We ran r²SCAN on the (001) facet of ZrPt2Cu (Pmmn, No. 59) and found that its surface energy is 1.52 J/m2.

We ran PBE0 on CaLaLuO4 (Pnma) and found that its net moment is 0.00 μB/atom.

When the (101) facet of Ni3CuZn4 (I4/mmm, No. 139) is calculated with the study of adsorption in HSE06 (starting from r2SCAN's structures) (remark: on one of two sides that nearly tie), the adsorption energy of CH3 by HSE06 is 0.82 eV and the adsorption energy of H less that of CH3 by HSE06 is -1.46 eV.

We ran DD-RSH-CAM with spin-orbit coupling on Ac3AlTe6 (P21212, No. 18) and found that its theoretical excess of the least direct gap over the band gap by DD-RSH-CAM is 0.00 eV.

As measured, Hf0.5Ti0.5O2 (orthorhombic, Pbcn) has an optical gap of 3.42 eV (film, as deposited, indirect allowed transition, XPS Hf:Ti 0.48:0.52, optical absorption). When ordered Hf0.5Ti0.5O2 (C2/c, No. 15) is calculated with HSE, the theoretical band gap is 4.82 eV.

When the (101) facet of WPt3 (Pmmn, No. 59) is calculated with r²SCAN, the work function is 5.42 eV.

When SrCu2Si2 (I4/mmm) is measured, the volume is 17.64 Å³/atom (diffraction). When SrCu2Si2 (I4/mmm, No. 139) is calculated with r²SCAN, the volume is 17.2 Å³/atom.

When the (211) facet of Nb3Ru (Fm-3m, No. 225) is calculated with r²SCAN, the work function is 3.84 eV.

We ran r²SCAN on VB3 (P63/mmc, No. 194) and found that its bulk modulus is 277 GPa.

We ran HSE on Ba3PO2N2H (C2/c, No. 15) and found that its theoretical least direct gap is 3.68 eV and its theoretical band gap with spin-orbit coupling is 3.66 eV.

When La3BiS2 (P-3m1, No. 164) is calculated with r2SCAN+rVV10, the volume is 28.6 Å³/atom.

When Rb2Si4O9 (P63/m) is calculated with G0W0 from r2SCAN, the theoretical excess of the least direct gap over the band gap by G0W0, before the exciton is 0.38 eV.

When LiCuAl2S4 (Pmn21) is calculated with r²SCAN, the theoretical band gap is 2.68 eV.

We ran r2SCAN+rVV10 on natroxalate (sodium ethanedioate) and found that its bulk modulus is 47 GPa.

When GaAlP2 (P-4m2) is calculated with r²SCAN, the net moment is 0.00 μB/atom.

We ran r2SCANh on Sr16PdSn7O30(O2) (Pm, No. 6) and found that its volume is 14.8 Å³/atom.